NaLuMgMoO6 (space group P21)
functional: r²SCAN
atomic volume: 11.2 A^3/atom

δ-WC
functional: r²SCAN
atomic volume: 10.4 A^3/atom
measured: volume = 10.32 Å³/atom (diffraction)

nickel cobalt oxide Ni4CoO8 (space group C2/m, no. 12)
functional: r²SCAN+U
atomic volume: 10.0 A^3/atom

YCo3Ga2 (space group P6/mmm)
functional: r²SCAN
atomic volume: 14.8 A^3/atom
measured: volume = 15.18 Å³/atom (diffraction)

Chevrel-phase Mo3S4
functional: r²SCAN
atomic volume: 19.3 A^3/atom
measured: volume = 18.99 Å³/atom (diffraction)

intermetallic Li7Mg2 (space group P-3m1, no. 164)
functional: r²SCAN
atomic volume: 20.6 A^3/atom

intermetallic Tb2FeCo2 (space group Cmce, no. 64)
functional: r²SCAN
atomic volume: 18.0 A^3/atom

huntite-type TbGa3(BO3)4
functional: r²SCAN
atomic volume: 9.6 A^3/atom